How well do first-principles methods describe C6H14F2MoN2O4 (C2/c)?

Volume. Measurements give 9.67 Å³/atom (173 K, diffraction). Calculations give 9.08 Å³/atom with r²SCAN+rVV10.